Calculated properties

AgVO5As (space group C2/c) by r²SCAN+U shifted to the HSE06 gap => refractive index in the long-wavelength limit 2.29, high-frequency dielectric constant ε_∞ 5.23, refractive index at 589 nm 2.45, birefringence in the long-wavelength limit 0.543, Δn(589 nm) 0.595, optical absorption edge at 1 μm⁻¹ (direct transitions only) 1.84 eV
Eu2SI2 (space group R-3m) by r²SCAN+rVV10 => zz component of the Eu electric-field-gradient tensor in its principal axis system 0.33 ×10²¹ V/m², EFG asymmetry parameter η at the Eu site 0.00, Eu quadrupolar coupling constant C_Q (absolute value) 7.27 MHz, frequency of the uppermost Eu NQR line 2.18 MHz, zz component of the S electric-field-gradient tensor in its principal axis system -1.16 ×10²¹ V/m², EFG asymmetry parameter η at the S site 0.00
AlH3 (space group R-3c) by HSE => computed bandgap energy 3.46 eV; vs expt.: optical gap 3.72 eV (powder, UV-vis diffuse reflectance absorption edge)
ZnIr5Ti4 (space group P4/mmm) by r²SCAN => lightness (L*) 78, CIELAB a* 2, b* (CIELAB color) 0.00, CIELAB chroma C* 2